First-principles data

crystal & symmetry & case & method & result & experimental value \\
\hline
magnesium mercury zinc selenide (MgHgZnSe3) & Cm & - & HISS & calculated lowest direct band-gap energy E_dir 2.114 eV; hole conductivity effective mass (directional harmonic mean) 0.357 mₑ & - \\
Ba4SrTe5 & R-3m & +2.4% uniaxial strain along [0001] & HSE06 & calculated lowest direct band-gap energy E_dir 2.763 eV; strain energy Es 2.615 meV/atom; uniaxial tensile stress (negative in compression) 0.844 GPa & - \\
B1 La1 N2 & R-3m & -1.5% biaxial strain in the (10-10) plane & MS2 & calculated lowest direct band-gap energy E_dir 3.393 eV & - \\
MgC2 & P42/mnm & +1.6% biaxial strain in the (110) plane, other dimensions held & PBEsol & calculated lowest direct band-gap energy E_dir 2.845 eV & - \\
Ti2S3Se & C2/m & on the lattice of Zr2S3Se & r2SCAN+D3(BJ) & calculated lowest direct band-gap energy E_dir 0.689 eV & - \\
C & Fd-3m & +3% biaxial strain in the (110) plane & TASK & calculated lowest direct band-gap energy E_dir 4.955 eV & unstrained C (diamond, Fd-3m): smallest direct gap 7.02 eV (single crystal, 295 K, reflectance) \\
Au1 La1 O1 S1 & Cmme & - & TPSS & calculated lowest direct band-gap energy E_dir 1.047 eV & - \\
Al2BNP2 & Cm & - & rVV10 & calculated lowest direct band-gap energy E_dir 0.479 eV & - \\
SrYAgSe3 & Cmcm & - & HSE06 & calculated lowest direct band-gap energy E_dir 2.423 eV & - \\
magnesium cadmium sulfide (Mg2Cd3S5) & R-3m & - & DD-r2SCANH & calculated lowest direct band-gap energy E_dir 2.545 eV & - \\
tetradymite-type Bi2Te2Se & R-3m & -1.5% uniaxial strain along [1-100] & PBE0 & calculated lowest direct band-gap energy E_dir 1.237 eV & Bi2Te2Se (R-3m): band gap 0.3 eV (n-type) \\
Ca2 I1 N1 & P6_3/mmc & at 1 GPa & LDA & calculated lowest direct band-gap energy E_dir 2.381 eV & - \\
Ba2 Ge1 I6 & R-3m & - & HSE06+D3(BJ) & calculated lowest direct band-gap energy E_dir 2.475 eV; hole conductivity effective mass (directional harmonic mean) 1.115 mₑ; GH 6.95 GPa; Hill Young's modulus EH 17.95 GPa; C11 25.11 GPa; C12 7.90 GPa & - \\
Ag2GaBSSe3 & P1 & +2% biaxial strain in the (001) plane, other dimensions held & DD-RSH-CAM & calculated lowest direct band-gap energy E_dir 2.320 eV & - \\
scandium gallium nitride (ScGaN2) & P-3m1 & - & PBEsol0 & calculated lowest direct band-gap energy E_dir 2.706 eV & - \\
sodium oxide (NaO) & P-62m & - & PBEsol & calculated lowest direct band-gap energy E_dir 2.330 eV & - \\
sodium calcium lutetium hydride (NaCaLuH6) & P-6 & -1% biaxial strain in the (0001) plane & HSE06 & calculated lowest direct band-gap energy E_dir 4.802 eV & - \\
Cd2 Mg1 Pb1 S1 Se3 & Pm & - & r2SCAN+SOC & calculated lowest direct band-gap energy E_dir 1.704 eV & - \\
Hg2Cd3S4Se & R3m & +3% biaxial strain in the (0001) plane & HSE06 & calculated lowest direct band-gap energy E_dir 0.766 eV; strain energy Es 13.91 meV/atom; average in-plane stress (tensile positive) 2.762 GPa & - \\
F1 H2 K2 Rb1 & I4/mmm & - & DD-RSH-CAM & calculated lowest direct band-gap energy E_dir 7.053 eV & - \\
ZrPtS3Te & P3m1 & +1% biaxial strain in the (0001) plane & HSE06+D3(BJ) & calculated lowest direct band-gap energy E_dir 0.785 eV; strain energy Es 2.178 meV/atom; average in-plane stress (tensile positive) 1.651 GPa & - \\
In4Se3S & R3m & +1% uniaxial strain along [11-20] & HSE06+D3(BJ) & calculated lowest direct band-gap energy E_dir 1.177 eV; strain energy Es 0.538 meV/atom; uniaxial tensile stress (negative in compression) 0.626 GPa & - \\
Cu2O & Pn-3m & +1.5% shear strain between [110] and [001] & DD-r2SCANH & calculated lowest direct band-gap energy E_dir 1.782 eV & unstrained Cu2O (cuprite, Pn-3m): band gap 2.17 eV (single crystal, 1.2 K, optical absorption) \\
CaSnF6 & Fm-3m & at 4 GPa & r2SCANh & calculated lowest direct band-gap energy E_dir 8.073 eV & - \\
barium strontium lead selenide (Ba2SrPbSe4) & P2/m & +2.25% biaxial strain in the (001) plane, other dimensions held & MS2 & calculated lowest direct band-gap energy E_dir 2.408 eV & - \\
Hf1 O8 Pb2 Si1 & I-4m2 & - & r2SCAN & calculated lowest direct band-gap energy E_dir 1.418 eV & - \\
Ge1 O2 Si1 Sr6 & Imm2 & at 0.5 GPa & HSE06 & calculated lowest direct band-gap energy E_dir 0.595 eV & - \\
tin bismuth sulfide (SnBi4S7) & P-3m1 & - & HSE06 & calculated lowest direct band-gap energy E_dir 1.140 eV & - \\
LiVCoAl & F-43m & +2.4% biaxial strain in the (001) plane & r2SCAN & calculated lowest direct band-gap energy E_dir 0.942 eV & - \\
Cd1 Hg1 Se1 Te1 & P-6m2 & - & HISS & calculated lowest direct band-gap energy E_dir 1.053 eV & - \\
magnesium cadmium mercury selenide (MgCdHg2Se4) & Cm & - & M06-HF & calculated lowest direct band-gap energy E_dir 5.571 eV & - \\
Cs2AgRhCl6 & Fm-3m & - & TASK & calculated lowest direct band-gap energy E_dir 1.165 eV & - \\